Calculated properties

* KAg₂SbS₄ (I4̄2m, #121): revTPSS cell length a 6.883 Å, c-axis length 8.549 Å; vs measured: a = 6.886, c = 8.438 Å (crystal structure determination)
* ordered Mg₀.₅Hg₀.₅Te (I4̄2d, #122), Gd substituting for Hg (GdHg), under the most favorable growth conditions for the defect: r2SCAN+rVV10 with HSE06 band edges (remark: further charges may be stable) E_f(q = +1, E_F = E_VBM) 0.30 eV, E_f(q = -1, E_F = E_VBM) 3.46 eV
* Ti₂NbCo intermetallic (P4/mmm, #123): DFT-r2SCAN elastic anisotropy index Aᵁ 2.7
* SnWO4 (Pnna): HSE06 with spin–orbit coupling n_i(900 K) 1.6e+15 cm⁻³
* 2H-WS2 (P63/mmc), P on W's site: r2SCAN+rVV10 with HSE06 band edges (remark: further charges may be stable) ZPL of the conduction-band-to-defect transition (initial charge state 0) 1.22 eV, Franck-Condon shift d_FC for capture of an electron by a center of charge 0 0.02 eV, PL band maximum ħω_max for radiative capture of a CBM electron in charge state 0 1.20 eV, 300 K emission peak width (FWHM) for capture of a CBM electron by the 0 charge state 0.08 eV
* Gd(SO4)Cl (P21/c), at 300 K: DFT-r2SCAN phononic thermal diffusivity 0.61 mm²/s, heat-capacity-weighted anharmonic linewidth (% of frequency) 3.4
* Sc₅Co₄Pt intermetallic (P4/mmm, #123): DFT-r2SCAN electric field gradient (EFG) V_zz at platinum nuclei -12.3 ×10²¹ V/m², EFG asymmetry parameter η at the Pt site 0.00
* Y(SeO₄)F (C2/m, #12), at 300 kelvin: DFT-r2SCAN four-phonon scattering as a percentage of all scattering of heat-carrying phonons 19, percentage of κ_lat carried by phonon coherences 11